DFT results

MgZn2O3 (Cmc21), -3% biaxial strain in the (001) plane; rigid-ion Morse (force field); mean atomic volume 11 Å^3/atom
half-Heusler SnAuSc, uniaxial ε_[001] = +3%, ε⊥ = 0; RPBE (remark: without LO-TO splitting); highest Γ-point phonon frequency 181 cm⁻¹
SnTiPbSrO6 (Pmmm, no. 47), at 2.5 GPa; r2SCAN; mean atomic volume 13 Å^3/atom
NbSSe (P-3m1), P-3m1 order with 15% unlike pairs; r2SCAN (remark: doubtful: it includes the strain energy of another functional's geometry); energy relative to the P-6m2 ordering with 30% unlike pairs 1.126 meV per atom
MnFePd2 (P4/mmm); PBE (remark: not the ground state; doubtful); E_form -0.1 eV atom⁻¹
GeTiO4 (P-3m1), +2.25% uniaxial strain along [11-20]; rigid-ion Morse (force field); mean atomic volume 22 Å^3/atom
fcc Fe (Fm-3m, no. 225); PBEsol (remark: not the ground state); net magnetization 0.9 μB/atom; vs expt.: Fe (fcc, Fm-3m): saturation moment per atom 2.5 μB (film, metastable fcc, epitaxial, high-spin, lattice constant 3.65 A)
GeSi2O6 (C222), -1.5% biaxial strain in the (001) plane; HSE06@PBE; computed Eg 6.6 eV
magnesium zinc sulfide (Mg5Zn3S8) (R3m, no. 160); PBE; computed minimum direct energy gap 0.969 eV
sodium niobium oxide (NaNbO3) (Pm-3m, no. 221); PET-OMat-S (machine-learned potential); mean atomic volume 13 Å^3/atom; vs expt.: volume 12.24 Å³/atom (diffraction)
naquite (FeSi); r2SCAN (remark: without LO-TO splitting); highest Γ-point phonon frequency 489 cm⁻¹; vs expt.: highest zone-centre phonon 466 cm⁻¹ (cubic, single crystal, 20 K, infrared reflectivity with Kramers-Kronig analysis)
Co3Cu intermetallic (P4/mmm, no. 123); EAM (force field); C44 95.51 GPa; Poisson's ratio (Voigt–Reuss–Hill average) 0.329; longitudinal acoustic velocity (polycrystalline average) 5.216 km/s; aggregate shear-wave velocity VS 2.634 km/s; Debye temperature from elastic constants 391.6 K